## indium gallium aluminum oxide In2GaAlO6 (Cm), uniaxially strained by +0.8% along [010]
GGA-PBE results
maximum first-shell bond length around oxygen: 2.214 Å
strain averaged over the two transverse directions: -0.220 %

## beta-Si3N4, uniaxially strained by +1.5% along [0001]
HSE06@PBE results
computed energy gap: 5.38 eV
experiment: unstrained Si3N4 (amorphous): band gap = 5.0 eV (approximate value)

## RbKH4N2 (Pm), uniaxially strained by -0.75% along [100]
PBE+D3(BJ) results
remark: doubtful
directional harmonic mean hole mass ⟨1/m_h*⟩⁻¹: 1.500 m0

## Ti (Im-3m)
r²SCAN results
a: 3.253 Å
D_calc: 4.618 g cm⁻³
nearest-neighbor distance averaged over all atoms: 2.817 Å
experiment: a = 3.306 Å (β, X-ray diffraction), density = 4.32 g/cm³ (β, high-temperature phase, measurement temperature unclear)

## HfSiC2 (P3m1), [1-100]–[0001] shear strain: +0.75%
rSCAN results
computed lowest direct bandgap: 1.501 eV

## GeSe, 2D slab, +2% in-plane biaxial strain
PW91 results
computed lowest direct bandgap: 1.395 eV

## Mg4Se3Te (P3m1), uniaxially strained by -0.8% along [1-100]
GW (G0W0@PBEsol) results
computed lowest direct bandgap: 2.861 eV

## Cu-Al-Ga compound Cu7Al2Ga2 (P-6m2)
MACE-MPA-0 (machine-learned potential) results
average volume per atom: 13.6 Å^3/atom

## hafnium nickel silicide Hf3NiSi4 (Pm)
GGA-PBEsol results
N(E) within ~0.2 eV of E_F: 0.461 states/eV per atom

## Ga2AsSb (R3m), in the In2AsSb lattice
LDA results
nearest-neighbor distance averaged over all atoms: 2.637 Å
average distance from the Ga site to its 4 nearest neighbors: 2.696 Å

## calcium nickel germanide CaNi2Ge2 (I4/mmm)
GGA-PBEsol results
E_form: -0.59 eV/atom

## smithsonite (ZnCO3) (R-3c), +1.6% biaxial strain in the (0001) plane
r²SCAN results
remark: doubtful: two programs disagree under PBEsol
directional harmonic mean hole mass ⟨1/m_h*⟩⁻¹: 1.692 m0

## tantalum platinum telluride TaPt2Te6 (C2/m)
LDA results
N(E) within ~0.2 eV of E_F: 0.511 states/eV per atom

## Sr2TiSnO6 (I4/m), at 2.5 GPa
GGA-PBEsol results
average volume per atom: 12.3 Å^3/atom

## Zn3S2Se (I-4m2), -1.5% biaxial strain in the (001) plane, other dimensions held
GGA-PBEsol results
directional harmonic mean hole mass ⟨1/m_h*⟩⁻¹: 0.318 m0
energy relative to the unstrained structure: 5.713 meV per atom
⟨σ_∥⟩ (tension positive): -2.602 GPa

## wurtzite ZnS
optB88-vdW results
average volume per atom: 20.5 Å^3/atom
experiment: volume = 19.81 Å³/atom (diffraction)